Task: estimate the vdW-DF2 result for rock-salt barium sulfide.
Answer: C33 88.6 GPa, C44 18.5 GPa and C66 18.5 GPa

Q: What does PBE0 give for terbium nitride (Fm-3m)?
A: The C33 is 345 GPa, the C44 is 130 GPa and the C66 is 130 GPa.

Q: What does DFT (PBE) give for perovskite calcium stannate?
A: The C33 is 233 GPa, the C44 is 69.2 GPa and the C66 is 86.1 GPa.

Task: estimate the revPBE+D3 result for VNaSi2O6 pyroxene.
Answer: C33 255 GPa, C44 59.4 GPa and C66 94.3 GPa

Task: estimate the PBE+D3 result for rock-salt potassium iodide.
Answer: C33 33.6 GPa, C44 3.3 GPa and C66 3.3 GPa
As measured, it has a C44 of 3.64 GPa (cubic, single crystal, 300 K).

Task: estimate the PBE0 result for silicon-I.
Answer: C33 170 GPa, C44 82.2 GPa and C66 82.2 GPa
In experiments on it, the C33 is 165.7 GPa (single crystal, literature standard; sample axes, axes 1 and 2 not cube axes) and the C44 is 79.51 GPa (diamond, single crystal).

Task: estimate the vdW-DF2 result for rock-salt PbSe (Fm-3m).
Answer: C33 96.1 GPa, C44 16.0 GPa and C66 16.0 GPa
When it is measured, the C44 is 15.9 GPa (rock salt, 298 K).

Task: estimate the revPBE+D3 result for α-As2Te3 (C2/m).
Answer: C33 62.1 GPa, C44 62.7 GPa and C66 26.8 GPa

Q: What does optB86b-vdW give for 2H-molybdenum diselenide?
A: The C33 is 46.9 GPa, the C44 is 16.0 GPa and the C66 is 67.6 GPa.
As measured, it has a C33 of 54.9 GPa (femtosecond pump-probe), a C44 of 18.8 GPa (single crystal, micro-Brillouin light scattering) and a C66 of 71 GPa (single crystal, micro-Brillouin light scattering).

Task: estimate the BLYP result for gadolinium calcium oxyborate (Cm).
Answer: C33 151 GPa, C44 31.4 GPa and C66 49.0 GPa

Q: What does revPBE give for zinc-blende CdTe (F-43m)?
A: The C33 is 42.3 GPa, the C44 is 17.9 GPa and the C66 is 17.9 GPa.
Measurements on it find a C44 of 19.94 GPa (zincblende, 298 K).

Q: What does SCAN give for ZnSO4·7H2O (P212121)?
A: The C33 is 36.0 GPa, the C44 is 11.4 GPa and the C66 is 19.4 GPa.

Q: What does revPBE+D3 give for antifluorite magnesium germanide (Fm-3m)?
A: The C33 is 121 GPa, the C44 is 49.6 GPa and the C66 is 49.6 GPa.
As measured, it has a C44 of 47 GPa (single crystal, 298 K, adiabatic).

Q: What does DFT (PBEsol) give for alpha-calcium?
A: The C33 is 22.8 GPa, the C44 is 12.2 GPa and the C66 is 12.2 GPa.
Experimentally, it has a C44 of 16 GPa.

Q: What does DFT (r2SCAN) give for matlockite-type strontium chlorofluoride?
A: The C33 is 75.3 GPa, the C44 is 29.7 GPa and the C66 is 31.5 GPa.
Experiment gives it a C33 of 76.8 GPa (ultrasonic and Brillouin scattering), a C44 of 28.7 GPa (ultrasonic and Brillouin scattering) and a C66 of 31.5 GPa (ultrasonic and Brillouin scattering).

Q: What does r2SCAN+D3 give for alpha-PbAlO4B?
A: The C33 is 161 GPa, the C44 is 97.1 GPa and the C66 is 63.3 GPa.

Task: estimate the vdW-DF3-opt2 result for perovskite KTO.
Answer: C33 447 GPa, C44 100 GPa and C66 100 GPa
Experimentally, KTaO3 (Pm-3m) has a C44 of 107.1 GPa.

Task: estimate the BEEF-vdW result for Al2Mg3Si3O12 (Ia-3d).
Answer: C33 277 GPa, C44 89.9 GPa and C66 89.9 GPa
When it is measured, the C44 is 92 GPa (pyrope, single crystal, 298 K, adiabatic).

Task: estimate the revPBE result for α-CsCl (Pm-3m).
Answer: C33 27.1 GPa, C44 1.7 GPa and C66 1.7 GPa
Measurements on CsCl (Pm-3m) find a C44 of 8 GPa (single crystal, 293 K, ultrasonic).

Q: What does hybrid DFT (HSE06) give for gillespite (FeBaSi4O10)?
A: The C33 is 95.6 GPa, the C44 is 17.8 GPa and the C66 is 46.6 GPa.

Q: What does MS2 give for wurtzite beryllium oxide (P6_3mc)?
A: The C33 is 500 GPa, the C44 is 146 GPa and the C66 is 168 GPa.
Measurements on it find a C33 of 491.6 GPa (wurtzite, single crystal, 298 K, adiabatic), a C44 of 147.7 GPa (bromellite, single crystal) and a C66 of 163 GPa (single crystal).

Q: What does PBE+D3 give for zinc telluride (F-43m)?
A: The C33 is 68.5 GPa, the C44 is 31.3 GPa and the C66 is 31.3 GPa.
Experiment gives it a C44 of 31.2 GPa (cubic).

Task: estimate the DFT (r2SCAN) result for andradite garnet Fe2Ca3Si3O12.
Answer: C33 283 GPa, C44 82.1 GPa and C66 82.1 GPa
As measured, Fe2Ca3Si3O12 (Ia-3d) has a C44 of 85 GPa (andradite, garnet, single crystal, 298 K, 96 mol% andradite).

Task: estimate the vdW-DF2 result for layered perovskite Sr2RuO4 (I4/mmm).
Answer: C33 210 GPa, C44 59.0 GPa and C66 53.1 GPa
Experimentally, it has a C33 of 257.2 GPa (tetragonal layered perovskite, single crystal, 4 K, resonant ultrasound spectroscopy), a C44 of 65.7 GPa (300 K, resonant ultrasound spectroscopy) and a C66 of 65.5 GPa (tetragonal layered perovskite, single crystal, 4 K, resonant ultrasound spectroscopy).